{"formula": "BaAl2O4", "sg": "Ama2", "case": "+2% biaxial strain in the (001) plane", "xc": "rigid-ion Morse (force field)", "atomic volume [Å³ per atom]": 15, "expt.": "unstrained BaAl2O4 (P6322): volume = 14.88 Å³/atom (diffraction)"}
{"formula": "LaLuY2O6", "sg": "Pm", "case": "under uniaxial strain of -0.5% in the [100] direction", "xc": "r2SCAN", "remark": "without LO-TO splitting", "highest phonon wavenumber at q = 0 (without LO–TO splitting) [cm-1]": 585}
{"formula": "Sr3Ca3Ga4As8", "sg": "C2", "xc": "vdW-DF3-opt2", "electron effective mass [mₑ]": 0.31}
{"formula": "ScIn2Ga2N5", "sg": "R3m", "xc": "PBEsol", "remark": "doubtful", "direction-averaged optical dielectric constant": 7.591, "orientationally averaged refractive index in the long-wavelength limit": 2.755}